DFT results

PBE+U predicts that FeGaMn2O5 (space group P63/mmc, No. 194) has a formation energy of -1.92 eV per atom.

PET-OMat-S (machine-learned potential) gives S3SeZn4 (space group P3m1, No. 156) (-1% (0001) biaxial strain) a volume of 20.7 Å³ per atom.

r²SCAN+D3(BJ) predicts that 1T-PtSe2 (space group P-3m1, No. 164) has a calculated band gap of 0.00 eV. As measured, PtSe2 (1T, P-3m1) has a band gap of 0.62 eV (film, bilayer, scanning tunneling spectroscopy).

GGA-PBE gives LuO3Y (space group P3m1, No. 156) a lowest optical phonon at the zone centre (negative if imaginary) of 113.6 cm⁻¹, a mean electronic relative permittivity of 4.472, a long-wavelength refractive index (mean over directions) of 2.115 and a birefringence (extraordinary less ordinary index) of -0.044.

r²SCAN gives face-centered cubic Pd a density of states within about 0.2 eV of the Fermi level of 2.059 states/eV per atom, a mean Fermi velocity of 2.915 10⁵ m/s, a shear modulus (Hill average) of 40.92 GPa, a Young's modulus (Hill average) of 114.4 GPa, an elastic constant C11 of 214.1 GPa and an elastic constant C12 of 171.6 GPa. When it is measured, the shear modulus is 48 GPa (polycrystal, 298 K), the Young's modulus is 121 GPa, the C11 is 227.1 GPa (single crystal, 300 K) and the C12 is 176 GPa (single crystal, 300 K).

GGA-PBE predicts that Mg2O5Sn3 (space group R3m, No. 160) has a calculated band gap of 0.22 eV.

r²SCAN gives Ag2CaGeO4 (space group I-42m, No. 121) (+0.8% [100] uniaxial strain) a calculated smallest direct gap of 0.758 eV.

HSE06@PBE gives GeO8Zr3 (space group Pmmm, No. 47) (+3% [010] uniaxial strain) a calculated band gap of 2.99 eV.